According to r2SCAN+rVV10, 4H-NbSe2 [P-6m2] has a plasma frequency of 2.85 eV, a rms Fermi velocity of 3.34 ×10⁵ m/s, a resistivity times mean free path of 23.6 ×10⁻¹⁶ Ω m², a lowest plasma frequency of 1.10 eV, a highest plasma frequency of 3.40 eV and a resistivity times mean free path along best axis of 16.6 ×10⁻¹⁶ Ω m². Measurements on NbSe2 (P63/mmc) find a plasma energy of 2.71 eV (in the basal plane, conductivity sum rule to 8).
At the DFT-r2SCAN level, CaIn6Bi [Cmmm] shows a nearest neighbours (In–In) of 3.00 Å, a nearest neighbours (In–Bi) of 3.19 Å and a nearest neighbours (Ca–In) of 3.30 Å.
According to DFT-r2SCAN, LaAg3 [P63/mmc] has an interband ε2 (3 eV) of 4.7 and an interband ε2 (5 eV) of 8.8.
At the r2SCAN+rVV10 level, C5H2N4 [Pca2_1] shows a bulk modulus of 19 GPa.
According to DFT-r2SCAN, V4Ru5In [P4/mmm] has an interband ε2 (0.5 eV) of 79, an interband ε2 (0.75 eV) of 51, an interband ε2 (1 eV) of 39, an interband ε2 (1.25 eV) of 32, an interband ε2 (1.5 eV) of 41 and an interband ε2 (2 eV) of 37.
According to DFT-r2SCAN, Mg3Pd2Ga3 [Cmcm] has a volume of 17.8 Å³ per atom.
According to r2SCAN+rVV10, C10H28N32O8 [P-1] has an electron density of states mass of 10 m_e, an effective density of conduction states at 300 K of 7.9e+20 per cm³, a distance to the next conduction band of 0.00 eV, a hole mass of 14 m_e, a hole density of states mass of 8.3 m_e and an effective density of valence states at 300 K of 6e+20 per cm³.
According to GW (G0W0 from r2SCAN), eitelite Na2Mg(CO3)2 has a calculated least direct gap of 8.92 eV, a quasiparticle weight at valence top of 0.81 and a quasiparticle weight at conduction bottom of 0.85.
According to r2SCAN+rVV10, BaSr2InO [P4/mmm] has a field gradient Vzz (Ba) of -8.93 ×10²¹ V/m², a field gradient's asymmetry (Ba) of 0.38, a quadrupole coupling size (Ba) of 51.0 MHz, a highest NQR line (Ba) of 26.1 MHz, a field gradient Vzz (Sr) of -9.44 ×10²¹ V/m² and a field gradient's asymmetry (Sr) of 0.05.
According to r2SCAN+rVV10, Ba2YAlTe5 [Cmc2_1] has a shear modulus of 17.2 GPa, a Young's modulus of 44.0 GPa, a Poisson ratio of 0.28, a density of 5.35 g/cm³, a hydrostatic bulk modulus of 31.9 GPa and a universal anisotropy index of 1.0.
At the DFT-HSE06 level, C8H12N2O3 [P-1] shows a calculated band gap of 4.11 eV.
At the DFT-r2SCAN level, Y4CoZn [C2/c] shows an elastic constant (C11) of 79.6 GPa, an elastic constant (C12) of 34.5 GPa, an elastic constant (C13) of 37.7 GPa, an elastic constant (C22) of 84.7 GPa, an elastic constant (C23) of 31.6 GPa and an elastic constant (C33) of 74.4 GPa.
According to DFT-r2SCAN, La3Au4Al7 [C2/m] has an elastic constant (C44) of 60.3 GPa, an elastic constant (C55) of 40.8 GPa, an elastic constant (C66) of 48.8 GPa, an elastic constant (C15) of -0.8 GPa, an elastic constant (C25) of -8.0 GPa and an elastic constant (C35) of 4.3 GPa.
According to DFT-r2SCAN, UAsS [P4/nmm] has a magnetisation of 0.49 T and a spin polarisation at Fermi level of 72 %. In the lab, it shows a saturation moment per atom of 0.39 μB (4.2 K, spontaneous moment from easy-axis magnetisation).
According to DFT-r2SCAN, Y3Ag2Al3 [Cmcm] has a formation energy of -0.45 eV per atom.
At the DFT-r2SCAN level, Ta3Ru4Ge [Pmmm] shows a formation energy of -0.35 eV per atom.
At the r2SCAN+rVV10 level, Rb3Sm2ErS6 [C2/m] shows a nearest neighbours (Er–S) of 2.75 Å, a nearest neighbours (Sm–S) of 2.81 Å and a nearest neighbours (Rb–S) of 3.29 Å.
At the r2SCAN shifted to the HSE06 gap level, La2TiS5 [Pnma] shows a refractive index at 589 nm (along a) of 3.38, a refractive index at 589 nm (along b) of 3.67 and a refractive index at 589 nm (along c) of 3.45.
At the DFT-r2SCAN level, CaMg4Pt2 [P4_2/mnm] shows a reflectance (450 nm) of 60 %, a reflectance (550 nm) of 69 %, a reflectance (633 nm) of 69 % and a reflectance (650 nm) of 69 %.
According to DFT-r2SCAN, Sr3(BO3)2 [C2/m] has an elastic constant (C46) of 14.5 GPa.
At the DFT-r2SCAN level, MnAu7 [I4/mmm] shows a calculated band gap of 0.00 eV.
According to DFT-r2SCAN, LaMg7Zn5 [Imm2] has an elastic constant (C44) of 40.9 GPa, an elastic constant (C55) of 40.0 GPa and an elastic constant (C66) of 37.0 GPa.
At the r2SCAN shifted to the HSE06 gap level, Ba2Cu2O3 [C2/m] shows a refractive index at long wavelengths of 1.97, an electronic permittivity of 3.87, a refractive index at 589 nm of 2.04, a birefringence at long wavelengths of 0.032, a birefringence at 589 nm of 0.041 and a Abbe number of 17.
At the r2SCAN+U level, Li3Ni2RuO6 [C2/m] shows a largest spin moment within a sphere of 1.64 μB.